First-principles data

formula  symmetry  case  functional  remark  result  lab value
CsTl2NbTe4  #121  (001) slab, 13.5 Å thick  DFT-LDA  -  theoretical smallest valence-to-conduction band gap at the same k-point 1.650 eV  -
InGaAsSb  #17  (110) slab, 13.0 Å thick  PBEsol+D3(BJ)  -  theoretical smallest valence-to-conduction band gap at the same k-point 0.588 eV  -
BiSO3F  P21/m  (010) surface, 10.6 Å film  DFT-LDA  -  theoretical smallest valence-to-conduction band gap at the same k-point 2.593 eV  -
CuGaOS  #14  -  HSE06 hybrid DFT  -  theoretical smallest valence-to-conduction band gap at the same k-point 1.172 eV  -
Cs5H4Br  #12  (110) slab, 13.0 Å thick  GGA-PBEsol  -  theoretical smallest valence-to-conduction band gap at the same k-point 2.204 eV  -
GaAl4N5  Immm  (001) surface, 7.2 Å film  r2SCAN meta-GGA  -  theoretical smallest valence-to-conduction band gap at the same k-point 0.991 eV  -
Cd2HgSe2Te  #156  (11-20) slab, 6.6 Å thick  HSE06 hybrid DFT  -  theoretical smallest valence-to-conduction band gap at the same k-point 1.986 eV  -
Pb4CdS3Se2  #160  -  HSE06 hybrid DFT  -  theoretical smallest valence-to-conduction band gap at the same k-point 0.977 eV  -
rutile SnO2  P42/mnm  (101) surface, 5.3 Å film  HSEsol  -  theoretical smallest valence-to-conduction band gap at the same k-point 2.370 eV  bulk SnO2 (P42/mnm): band gap = 3.6 eV (bulk)
C3A  #139  -  HSE06 hybrid DFT  -  theoretical smallest valence-to-conduction band gap at the same k-point 4.407 eV  -
InGaP2  Pmc21  (110) surface, 10.3 Å film  HSE12s  -  theoretical smallest valence-to-conduction band gap at the same k-point 2.083 eV  bulk InGaP2 (alloy, F-43m): band gap = 1.9 eV (295 K)
silver gallium disulfide  #31  -  v2-sregTM  doubtful: the gap is so narrow that the bands may be crossed or inverted  theoretical smallest valence-to-conduction band gap at the same k-point 0.132 eV  AgGaS2 (I-42d): band gap = 2.76 eV (298 K)
Ca5ZnO6  C2/m  (010) surface, 5.0 Å film  HISS  -  theoretical smallest valence-to-conduction band gap at the same k-point 2.669 eV  -
Cs2TiBr5I  #107  (100) slab, 11.5 Å thick  HSE06 hybrid DFT  -  theoretical smallest valence-to-conduction band gap at the same k-point 2.432 eV  -
NaLi2AsO4  #31  (110) slab, 8.4 Å thick  HISS  -  theoretical smallest valence-to-conduction band gap at the same k-point 6.643 eV  -
RbK2Cl3  #71  (010) slab, 12.7 Å thick  TPSS  -  theoretical smallest valence-to-conduction band gap at the same k-point 5.253 eV  -
trilead tetraoxide  #55  -  HISS  -  theoretical smallest valence-to-conduction band gap at the same k-point 3.100 eV  -
Cd5Se3Te2  #160  (010) slab, 8.8 Å thick  AM05  -  theoretical smallest valence-to-conduction band gap at the same k-point 1.514 eV  CdSe0.6Te0.4 (hexagonal, P63mc): band gap = 1.55 eV (film, optical absorption)
Ca2LuSbO6  #148  -  GGA-PBEsol  -  theoretical smallest valence-to-conduction band gap at the same k-point 3.854 eV  -
dicesium selenide  -  film with its surfaces parallel to the (010) planes, thickness ~10 Å, Rb replacing the outermost Cs atoms  GGA-PBEsol  -  theoretical smallest valence-to-conduction band gap at the same k-point 1.932 eV  -
CsPb2Cl5  #71  -  r2SCAN meta-GGA  -  theoretical smallest valence-to-conduction band gap at the same k-point 4.008 eV  -
MgCd2O3  #9  -  GW (G0W0@r2SCAN)  -  theoretical smallest valence-to-conduction band gap at the same k-point 1.726 eV  -
alpha-ruthenium tetraphosphide  -  -  r2SCAN meta-GGA  -  theoretical smallest valence-to-conduction band gap at the same k-point 1.029 eV  band gap = 0.38 eV (r, CdP4 type, powder, 300 to 500 K, thermal gap, twice the resistivity activation energy, resistivity vs temperature)
2H-CuAlO2  P63/mmc  -  DFT-LDA  -  theoretical smallest valence-to-conduction band gap at the same k-point 2.578 eV  -
Rb2LiAlF6  #164  (11-20) slab, 8.8 Å thick  sX-LDA  -  theoretical smallest valence-to-conduction band gap at the same k-point 7.862 eV  -
Y2GeCl2  #164  -  HSE06+D3  -  theoretical smallest valence-to-conduction band gap at the same k-point 1.031 eV  -
RbAg2Cl3  Immm  (010) surface, 8.2 Å film  DFT-LDA  -  theoretical smallest valence-to-conduction band gap at the same k-point 1.997 eV  -
Na2SrO2  #164  (11-20) slab, 7.5 Å thick  HSE06 hybrid DFT  -  theoretical smallest valence-to-conduction band gap at the same k-point 3.036 eV  -
cesium diiodobromide  #62  (001) slab, 14.5 Å thick  r2SCAN+D4  -  theoretical smallest valence-to-conduction band gap at the same k-point 2.304 eV  -
ZnSiSb2  #122  -  HSE06 hybrid DFT  -  theoretical smallest valence-to-conduction band gap at the same k-point 1.316 eV; hole effective mass (harmonic mean over directions) 0.150 m_0  -
CsZnInP2  C2/m  (110) surface, 11.9 Å film  HISS+SOC  -  theoretical smallest valence-to-conduction band gap at the same k-point 1.615 eV  -
BaCrO4  Pnma  -  HSEsol  -  theoretical smallest valence-to-conduction band gap at the same k-point 4.506 eV  band gap = 2.63 eV (powder, UV-visible diffuse reflectance)